First-principles data

With DFT-r2SCAN, we obtain for RePd₂Co (I4/mmm, #139) (on the lattice of MnPd2Co) (remark: doubtful) an orbital moment of the most magnetic element of 0.157 μB.
Calculations on AgGa2S3Cl (Cm) with DFT-PBEsol yield an energy of formation of -0.7 eV/atom.
With HISS, we obtain for Ni₃Co (P6₃/mmc, #194) (+2.4% biaxial strain in the (0001) plane, other dimensions held) (remark: doubtful: the run may have ended in a false, metastable or unconverged electronic or spin state) a net moment of 1.2 μB/atom. Experimentally, unstrained Co0.25Ni0.75 (alloy, fcc, Fm-3m) has a saturation moment per atom of 0.876 μB (298 K).
Calculations on Fe₂CoAl₂Ga₂ (Fmmm, #69) (-4.5% biaxial strain in the (001) plane) with DFT-PBEsol yield a density of states within about 0.2 eV of the Fermi level of 0.550 states/eV per atom, an energy relative to the unstrained cell of 71.52 meV/atom and a mean in-plane stress, positive in tension of -21.39 GPa.
With r²SCAN+D3(BJ), we obtain for Hf₂VS₆ (R3̄, #148) (at 3 GPa) (remark: doubtful: the run may have ended in a false, metastable or unconverged electronic or spin state) a volume of 19 Å³/atom.
Calculations on Ti₃TaCo₄Al₄ (Pmm2, #25) (+1% biaxial strain in the (001) plane) with DFT-r2SCAN yield a lattice constant a of 3.704 Å, a lattice constant b of 3.765 Å, a lattice constant c of 11.83 Å, a density of 6.729 g/cm³, a mean distance to the nearest neighbour of 2.623 Å and a shortest distance from Ta to its first shell of neighbours of 2.610 Å.
With DFT-r2SCAN, we obtain for MgLa2HfO6 (R-3) (on the lattice of MgLa2GeO6) a hole mass (harmonic mean over directions) of 1.074 m_e.
Calculations on Sb₂InSn (P4/mmm, #123) (-3% biaxial strain in the (001) plane) with r²SCAN+D3(BJ) yield a mean in-plane stress, positive in tension of -5.909 GPa.
Calculations on ZrNb₃CrN₅ (R3m, #160) with TM (remark: doubtful: it includes the strain energy of another functional's geometry) yield an energy of formation of -1.1 eV/atom.
Calculations on HfFeRhIn (P4/nmm) with RPA@r²SCAN yield an energy relative to the F-43m order of -11.27 meV/atom.
Calculations on C₁₃H₁₀N₄O₅ (C2, #5) (-1.5% biaxial strain in the (010) plane) with HSE06+D3 yield a theoretical smallest direct gap of 3.032 eV, an energy relative to the unstrained cell of 0.779 meV/atom and a mean in-plane stress, positive in tension of -0.507 GPa.
Calculations on In2Si2O7 (C2/m) (+0.8% uniaxial strain along [001]) with DFT-r2SCAN yield a volume of 12 Å³/atom. As measured, unstrained In2Si2O7 (C2/m) has a volume of 11.89 Å³/atom (300 K, diffraction).